Formula & Symmetry & Case & Method & Theoretical band gap E_g [eV] & observed \\
\hline
ZrAl & No. 187 & - & PBE & 0.0 & ZrAl (Cmcm): band gap = 0 eV (metallic, no gap) \\
Pb3SiGe4 & No. 215 & - & LDA & 0.0 & - \\
Sn3SiO8 & R-3 & - & GW (G₀W₀@PBE) & 2.6 & - \\
Al3InP2As2 & No. 25 & - & HSE06@PBE & 1.8 & - \\
MoHfP2 & No. 44 & [100] axis strained uniaxially by -3.6% & revTPSS & 0.0 & - \\
Ti2SnPb3O9 & No. 99 & - & PBEsol & 1.6 & - \\
SnHfO4 & No. 14 & - & HSE06@PBE & 4.0 & - \\
NbTa3O10 & No. 8 & +1.5% equibiaxial strain in (100) & PBEsol & 1.9 & - \\
D022 Al3Ta & No. 139 & uniaxially strained by +2% along [110], zero transverse strain & PBEsol & 0.0 & unstrained Al3Ta (I4/mmm): band gap = 0 eV (metallic, no gap) \\
In2MgSiO6 & No. 87 & - & HSE06 & 2.3 & - \\
InGa3P3As & Cm & -2% biaxial strain in the (001) plane & HSE06@PBE & 1.8 & - \\
Al4In2N3Sb3 & No. 156 & constrained to the Ga2Al4N3Sb3 lattice & rVV10 & 0.0 & - \\
Cd2GeSiO6 & No. 146 & - & r2SCAN+rVV10 & 2.8 & - \\
NiRuGe2 & No. 11 & -1.2% equibiaxial strain in (001) & PBEsol & 0.0 & - \\
InZnScO4 & No. 160 & - & PBE0 & 4.2 & - \\
α-Si3N4 & - & - & PBE & 4.7 & optical gap = 5.6 eV (powder, diffuse reflectance edge) \\
14H-SiC & P3m1 & +0.8% biaxial strain in the (0001) plane & PBEsol & 1.7 & unstrained SiC (4H, P63mc): band gap = 3.26 eV (indirect) \\
SnCdO3 & No. 155 & - & PBEsol & 0.4 & SnCdO3 (Pnma): band gap = 3.0 eV (powder) \\
Al2PAs & No. 216 & - & HSE06 & 2.1 & - \\
cubic PbCsF3 & - & - & r²SCAN & 3.1 & - \\
K2AgTlF6 & Fm-3m & - & HSE06@PBE & 1.9 & - \\
trigonal Se & P3221 & +1.6% biaxial strain in the (0001) plane, other dimensions held & HSE06@PBE & 1.1 & unstrained Se (hexagonal, P3121): band gap = 1.74 eV (300 K) \\
Pt3Se4S2 & No. 146 & - & PBE & 0.0 & - \\
B4 MgO & - & - & GW (G₀W₀@PBE) & 5.6 & MgO (rock salt, Fm-3m): band gap = 7.83 eV \\
ScInGa2O6 & P-3m1 & +4.5% shear strain between [0001] and [1-100] & HSE03 & 3.2 & - \\
SiGe & No. 51 & P = 1.5 GPa & GW (G₀W₀@PBEsol) & 0.8 & Si0.5Ge0.5 (alloy, amorphous): optical gap = 1.45 eV (film, hydrogenated a-Si,Ge:H, about 50 at.% Ge, glow discharge, Tauc plot) \\
β-AgI & No. 186 & - & HSE06@PBE & 2.5 & band gap = 2.8 eV (wurtzite, 300 K) \\
HfSi5N8 & No. 6 & - & GLLB-SC & 5.1 & - \\
AlGaAs2 & No. 8 & - & AM05 & 1.0 & - \\
WTa6Ge7 & No. 12 & - & r²SCAN & 0.0 & - \\
NiPt3Hf4Ge4 & No. 160 & - & SCAN & 1.0 & - \\
SnSi4C5 & P3m1 & +0.8% biaxial strain in the (0001) plane & PBE0@PBE & 2.2 & - \\